Meep, on r2SCAN with the gap of G0W0 from r2SCAN gives AgLi2Sb (space group F-43m) (gap: G0W0, wavelength: 365, period: 100, width: 30, height: 150) a wire-grid extinction ratio at 365 nm of 56.6 dB and a wire-grid transmittance at 365 nm of 56 %. r2SCAN, at 300 K with vibrations gives D019 Ir3W a volume at 300 K with vibrations by r2SCAN of 14.52 Å³ per atom. Experimentally, Ir3W (P63/mmc) has a volume of 14.35 Å³/atom (diffraction).